DFT results

In experiments on CaH2O2 (P-3m1), the highest zone-centre phonon is 3645 cm⁻¹ (brucite type, powder, infrared spectroscopy). revPBE+D3 gives portlandite CaH₂O₂ (remark: without LO-TO splitting) a top optical phonon of 3719 cm⁻¹.
Experiment gives Al3U (Pm-3m) a formation enthalpy of -114.3 kJ/mol. r²SCAN+rVV10, corrected for spin-orbit coupling predicts that AuCu3-type Al₃U has an energy of formation of -0.26 eV per atom.